DFT results

[r2SCAN] O6Rb2TeTi in Fm-3m, no. 225: total magnetic moment per atom = 0.0 Bohr magnetons per atom
[r2SCAN] Al2C2Cr3Ti in P3m1, no. 156: total magnetic moment per atom = 0.0 Bohr magnetons per atom
[revTPSS] Mn2Pd3 in I4/mmm, no. 139: total magnetic moment per atom = 0.0 Bohr magnetons per atom
[r²SCAN+U] alpha-NaFeO2 in R-3m: total magnetic moment per atom = 0.0 Bohr magnetons per atom; vs measured: saturation moment per atom 1.25 μB (in a saturating field, pulsed-field magnetization to 25 T)
[HSE06] AlNaS4Sn in I-4, no. 82: total magnetic moment per atom = 0.0 Bohr magnetons per atom
[r2SCAN] La5IrS4 in I4/mmm: total magnetic moment per atom = 0.0 Bohr magnetons per atom
[r2SCAN] HgP in Pa-3, no. 205: total magnetic moment per atom = 0.0 Bohr magnetons per atom
[r2SCAN] Ba4Ir3O10 in Cmce (remark: the magnetic order is undecided): total magnetic moment per atom = 0.1 Bohr magnetons per atom
[r2SCAN] K3O4V in P2_13, no. 198: total magnetic moment per atom = 0.0 Bohr magnetons per atom
[r2SCAN] C2TiZr2 in C2/m, no. 12: total magnetic moment per atom = 0.0 Bohr magnetons per atom
[r2SCAN] Co8GaZr3 in R3m, no. 160: total magnetic moment per atom = 0.8 Bohr magnetons per atom
[r2SCAN] Ga2HfTa3 in Fmm2, no. 42: total magnetic moment per atom = 0.0 Bohr magnetons per atom
[r2SCAN] BeCNb3 in Cmcm, no. 63: total magnetic moment per atom = 0.0 Bohr magnetons per atom
[r2SCAN] shandite-type Ni3S2Sn2: total magnetic moment per atom = 0.0 Bohr magnetons per atom
[r2SCAN] FeB-type MnB in Pnma: total magnetic moment per atom = 1.0 Bohr magnetons per atom; vs measured: saturation moment per atom 0.96 μB
[r2SCAN] Al2CS in I-42d, no. 122: total magnetic moment per atom = 0.0 Bohr magnetons per atom
[r2SCAN] ScSrTe4Y in P2/m, no. 10: total magnetic moment per atom = 0.0 Bohr magnetons per atom
[r2SCAN] Ca3MgSe4 in P4/mmm, no. 123: total magnetic moment per atom = 0.0 Bohr magnetons per atom
[HSE06] Cu3GaIn2Te6 in C2, no. 5: total magnetic moment per atom = 0.0 Bohr magnetons per atom
[PBEsol] Nb4O5 in P4_2/nmc, no. 137: total magnetic moment per atom = 0.0 Bohr magnetons per atom
[r2SCAN] AuI4Rb2 in Cmmm, no. 65: total magnetic moment per atom = 0.0 Bohr magnetons per atom
[r2SCAN] Ac2Ge4Sr3 in P2_1/c, no. 14: total magnetic moment per atom = 0.0 Bohr magnetons per atom
[r2SCAN] Sb3Sn3Y10 in P-62m, no. 189 (remark: the magnetic order is undecided): total magnetic moment per atom = 0.0 Bohr magnetons per atom
[r²SCAN+rVV10] CoPd3Bi8 in P2/m: total magnetic moment per atom = 0.0 Bohr magnetons per atom
[r2SCAN] GaMg2Ni2 in C2/c, no. 15: total magnetic moment per atom = 0.0 Bohr magnetons per atom
[r²SCAN+rVV10] AgBaP in P6_3/mmc, no. 194: total magnetic moment per atom = 0.0 Bohr magnetons per atom
[HSE06] AgBaFSe in P4/nmm, no. 129: total magnetic moment per atom = 0.0 Bohr magnetons per atom
[r²SCAN0] double perovskite Ba2MgWO6 in Fm-3m: total magnetic moment per atom = 0.0 Bohr magnetons per atom
[r2SCAN] BCFe6 in Pmc2_1, no. 26: total magnetic moment per atom = 1.8 Bohr magnetons per atom
[r2SCAN] BaLaMgRuO6 in Cm: total magnetic moment per atom = 0.0 Bohr magnetons per atom
[HSE06] S3SbSc in Pnma, no. 62: total magnetic moment per atom = 0.0 Bohr magnetons per atom
[r2SCAN] BaSiZn in P6_3/mmc, no. 194: total magnetic moment per atom = 0.0 Bohr magnetons per atom